Calculated properties

| Formula | Space group | Functional | Remark | Result | experiment |
|---|---|---|---|---|---|
| AuTlAsCl | P3m1, trigonal | DFT (r2SCAN) | - | density of states within about 0.2 eV of the Fermi level 0.538 states/eV per atom | - |
| TiTa | P-6m2 | DFT (r2SCAN) | - | density of states within about 0.2 eV of the Fermi level 1.397 states/eV per atom; mean Fermi velocity 3.298 10⁵ m/s | - |
| LiCuS | P63/mmc, hexagonal | DFT (r2SCAN) | - | calculated band gap 1.31 eV | LiCuS (phase not stated): optical gap = 2.5 eV (assuming forbidden direct transition, sputtered film, optical transmission and reflection) |
| wurtzite zinc telluride | P63mc, hexagonal | DFT-PBEsol | without LO-TO splitting | top optical phonon 184 cm⁻¹ | ZnTe (F-43m): highest zone-centre phonon = 176.8 cm⁻¹ (inelastic neutron scattering at room temperature) |
| rutile WO2 | P42/mnm | DFT-PBE | - | density of states within about 0.2 eV of the Fermi level 0.309 states/eV per atom | - |
| B2CS | R3m, rhombohedral | DFT-PBEsol | - | lowest optical phonon at the zone centre (negative if imaginary) 276.2 cm⁻¹; mean electronic relative permittivity 8.252 | - |
| Zn4S2SeTe | R3m, rhombohedral | DFT-PBE | - | lattice constant a 4.037 Å; lattice constant c 39.59 Å; density 4.746 g/cm³; mean distance to the nearest neighbour 2.423 Å | - |
| Pt3NiTe4 | R3m, rhombohedral | DFT (LDA) | - | density of states within about 0.2 eV of the Fermi level 0.497 states/eV per atom | - |
| Zr2Si3C5 | R3m, rhombohedral | DFT-PBE | - | volume 12.9 Å³ per atom | - |
| Ti2Pt2GeSi | R3m, rhombohedral | MACE-MPA-0 (machine-learned potential) | - | energy of formation -0.90 eV per atom | - |
| AgAlOSe | Pmm2, orthorhombic | DFT (LDA) | - | calculated band gap 0.00 eV | - |
| Er2Co3Ga4Al5 | Cmcm | DFT-PBE | - | volume 15.6 Å³ per atom | - |